crystal & space group & system & functional & remark & result & expt. \\
\hline
C7H11NO5 & P-1 & +1% [010] uniaxial strain & HSE06+D3(BJ) & - & mean atomic volume 8.9 Å^3/atom & unstrained C7H11NO5 (P-1): volume 9.05 Å³/atom (295 K, diffraction) \\
HfZr3Mo2Si4 & Amm2 & -2% biaxial strain in the (001) plane & r2SCAN+SOC & doubtful: the average over energy may be far from the value at the Fermi level itself, and can even change the other way & mean density of states in a window of roughly ±0.2 eV centred on EF 0.308 states/eV per atom & - \\